formula & space group & case & observed & method & computed energy band gap [eV] \\
\hline
ilmenite-type LN & - & - & LiNbO3 (R3c): optical gap = 3.8 eV (single crystal, onset of fundamental absorption, approximate) & PBEsol+DMFT & 5.0 \\
Nb3Se4 & P63/m & - & band gap = 0 eV (Nb3Te4 type, a metal, no gap) & HSE06 & 0.0 \\
Be2 Cd1 S1 Se2 & Cc & - & - & PBEsol & 2.5 \\
La1 Ni3 Si2 & P6$_{3}$/mmc & - & - & HSE06 & 0.0 \\
Au4CuGa & Cmmm & (010) surface, 21.7 Å film & - & PBEsol & 0.0 \\
Ti3V3Pt2 & R32 & - & - & rev-vdW-DF2 & 0.0 \\
Bi2 In1 Y1(110) surface & P4/mmm & film thickness 5.9 Å & - & LDA & 0.0 \\
LaTaO4 & P2/c & - & - & HSE06 & 5.5 \\
Al1 Ba1 Mg1 Pt2 & I-4m2 & - & - & r²SCAN+SOC & 0.0 \\
At2 Cs2 O1 Rb2(100) surface & I4/mmm & film thickness 5.7 Å & - & HSE06 & 2.3 \\
In1 La2 Pd2(100) surface & P4/mbm & film thickness 3.9 Å & - & HSE06 & 0.0 \\
EuIn2Ir4Ge4 & I-42m & (001) surface, 8.7 Å film & bulk EuIn2Ir4Ge4 (I-42m): band gap = 0.26 eV (optical) & HSE06 & 0.0 \\
Fe1 Ta1 Te2 & P3m1 & 2D form, 1 layer thick & - & optB86b-vdW & 0.0 \\
Ca2PtPd & Fm-3m & (110) surface, 4.9 Å film & - & BEEF-vdW & 0.0 \\
CuSe2Cl & P21/c & sheet, 3 layers & bulk CuSe2Cl (P21/c): optical gap = 1.6 eV (single crystal, 298 K, spectral reflectance) & HSE06+D3(BJ) & 1.6 \\
Si7C & I-42m & - & - & HISS & 1.3 \\